First-principles data

orthorhombic Hf2SiNi4Ge4 in Immm
functional: DFT-r2SCAN
ρ_calc: 9.305 g/cc
mean nearest-neighbor separation: 2.475 Å
lattice parameter a: 3.874 Å
lattice constant b: 6.593 Å
c-axis length: 12.72 Å
mean distance between the silicon site and the 6 closest atoms: 2.709 Å

monoclinic C22H14N2O2S in C2/c, +1.6% equibiaxial strain in (100)
functional: rVV10
computed smallest direct gap: 1.574 eV

orthorhombic lead(II) oxide, +2% strain applied along the [010] axis
functional: rev-vdW-DF2
volume per atom: 19.9 Å³ per atom
experiment: unstrained PbO (Pbcm): volume = 19.22 Å³/atom (diffraction)

tetragonal AgGaBa2O4 in P4/mmm, lattice fixed to that of Ba2ScAgO4
functional: DFT-PBEsol
bulk modulus B: 64 GPa

CsAuBr2 in P4/nmm
functional: DFT-PBEsol
computed band gap: 0.56 eV

tetragonal CoZn2Nb in P4/mmm
functional: DFT-r2SCAN
volume per atom: 13.8 Å³ per atom

MnCo in P4/mmm
functional: r2SCAN+SOC
remark: not the ground state; doubtful
density of states within about 0.2 eV of the Fermi energy: 1.019 states/eV per atom
maximum site-projected spin moment: 1.861 Bohr magnetons
maximum absolute m_orb over all atomic sites: 0.032 Bohr magnetons

Re4CrSi3 in I4/mcm
functional: SevenNet-0 (machine-learned potential)
remark: without LO-TO splitting
top zone-centre optical mode: 380 cm-1

orthorhombic Sc2BiLaO6 in Pmn21, lattice fixed to that of LaBiIn2O6
functional: DFT-HSE06
computed band gap: 4.34 eV

orthorhombic AlAgY in Imm2
functional: DFT-r2SCAN
density of states within about 0.2 eV of the Fermi energy: 0.471 states/eV per atom
arithmetic mean of the Voigt and Reuss shear moduli: 45.62 GPa
Young's modulus (Voigt–Reuss–Hill average): 115.2 GPa
VRH Poisson's ratio: 0.263
longitudinal wave velocity of the polycrystalline aggregate: 4.960 km/s
transverse elastic wave velocity in the polycrystal: 2.815 km/s

NbAuAl in P63/mmc
functional: PET-MAD-S 1.6 (machine-learned potential)
volume per atom: 16.7 Å³ per atom

orthorhombic Y2O3 (yttrium oxide) in Pbcn
functional: SevenNet-0 (machine-learned potential)
volume per atom: 14.5 Å³ per atom
experiment: Y2O3 (Ia-3): volume = 14.90 Å³/atom (295 K, diffraction)

TaV2S3Se3 in Cm
functional: rev-vdW-DF2
net spin moment: 0.24 Bohr magnetons per atom

orthorhombic HfGeO4 (hafnium germanate) in Pmmn
functional: LAK
harmonic average of the effective mass of holes over crystal directions: 1.476 m₀

monoclinic C4H10F4GeS2 in P21/c, at 1.5 GPa
functional: HSE06+D3(BJ)
remark: without LO-TO splitting
top zone-centre optical mode: 3232 cm-1

orthorhombic Zn2SnCdO4 in Imm2
functional: SevenNet-0+D3(BJ) (machine-learned potential)
minimum optical phonon frequency ω_min at the Γ point (imaginary modes negative): -113.2 cm-1